polonium dioxide [No. 225] | DFT-r2SCAN | volume per atom: 14 Å3/atom [measured: volume = 15.33 Å³/atom (diffraction)]